With DFT-LDA, we obtain for Ga5Sb4Bi (space group Cm) a heat of formation of -0.1 eV per atom.
Calculations on α-cristobalite silica (external pressure of 1.5 GPa) with HSE06+D4 yield a calculated direct gap Eg,dir of 7.563 eV. Experimentally, SiO2 (P42/mnm) at ambient pressure has an optical gap of 8.75 eV (single crystal, 290 K, optical absorption threshold).
Calculations on Au (space group Fm-3m) with GGA-PBE yield a DOS within ~0.2 eV of EF of 0.291 states/eV per atom, an average band velocity magnitude at EF of 13.27 10⁵ m/s, a Voigt–Reuss–Hill shear modulus of 19.08 GPa, an E_VRH of 54.77 GPa, an elastic modulus C11 of 156.0 GPa and an elastic modulus C12 of 133.9 GPa. When it is measured, the shear modulus is 27.6 GPa, the Young's modulus is 80 GPa (fcc, 293 K), the C11 is 186 GPa (fcc) and the C12 is 157 GPa (fcc).
With MACE-MPA-0 (machine-learned potential), we obtain for Ba2TiPbO6 (space group Amm2) a Voigt–Reuss–Hill shear modulus of 48.27 GPa and an E_VRH of 121.6 GPa.
With DFT-LDA, we obtain for LiICl2 (space group R-3m) a heat of formation of -1.0 eV per atom.
With GGA-PBEsol, we obtain for HfFe6Ge6 (space group P6/mmm) (spin-paired calculation) (remark: doubtful) a DOS within ~0.4 eV of EF of 1.372 states/eV per atom.
With GGA-PBE, we obtain for Hf9Re3MnP (space group P6_3/mmc) a heat of formation of -0.4 eV per atom.
Calculations on cubic cesium lead bromide (space group Pm-3m) with AM05 (remark: doubtful: it includes the strain energy of another functional's geometry) yield a heat of formation of -1.3 eV per atom.